WS2 (P63/mmc), sheet, 2 layers
functional: PBE
ionization potential (IP): 5.12 eV
lab value: WS2 (R3m): ionisation energy 5.74 eV (film, 1 layer)

ordered Hf$_{0.25}$Zr$_{0.75}$Si (#6)
functional: PBE
average volume per atom: 17.7 Å^3/atom